Compound & Space group & Case & expt. & Theory & Remark & Result \\
\hline
VGa2 & P6422 & - & - & PBE & - & E_form -0.03 eV per atom \\
nitratine (NaNO3) & - & +1.5% biaxial strain parallel to (0001) & - & rSCAN & - & calculated E_g (direct) 3.761 eV \\
MoZrTaSe6 & - & nanosheet & - & PBE & doubtful & spin polarisation in the vicinity of the Fermi level -6.75 % \\
CoIrSi2 & P21 & - & - & PET-OMat-S (machine-learned potential) & - & bulk modulus B 234 GPa \\
spinel Mg2GeO4 & - & - & - & AM05 & - & hole effective mass m_h* harmonically averaged over directions 0.894 mₑ \\
NaScF4 & Cmmm & 1 GPa & - & PBEsol & - & lattice parameter along the a axis 6.964 Å; length of lattice vector b 7.167 Å; unit-cell parameter c 3.259 Å; ρ_calc 2.939 g/cm^3; average nearest-neighbor distance 2.040 Å; mean Na-site bond distance (CN = 6) 2.257 Å \\
NbRu & P-6m2 & fixed MoRu cell & - & PBEsol & doubtful & lowest ω_opt(Γ) (< 0 if imaginary) 81.70 cm^-1 \\
Ba4P2FCl & C2/m & (010) biaxial strain, ε_∥ = +1%, ε_⊥ = 0 & - & HSE06@PBE & - & calculated E_g (direct) 1.833 eV \\
CoSe & P63/mmc & at 3 GPa & - & LDA & - & mean density of states in a window of roughly ±0.2 eV centred on E_F 0.904 states/eV per atom; average electron speed at the Fermi level 3.665 10⁵ m/s \\
CdIn & Pmmn & (001) biaxial strain, ε_∥ = -4.5%, ε_⊥ = 0 & - & PBEsol & doubtful & average electron speed at the Fermi level 12.46 10⁵ m/s; energy difference ΔE with respect to the unstrained lattice 40.84 meV/atom \\
ordered In0.5Ga0.5N & P3m1 & applied [0001]–[1-100] shear of +2.4% & In0.5Ga0.5N (alloy, wurtzite, P63mc): band gap = 1.75 eV (film, 295 K, optical absorption) & HSE06@PBE & - & calculated E_g (direct) 1.328 eV \\
ordered In0.5Ga0.5Sb & P3m1 & - & - & r²SCAN+rVV10 & - & E_form -0.16 eV per atom \\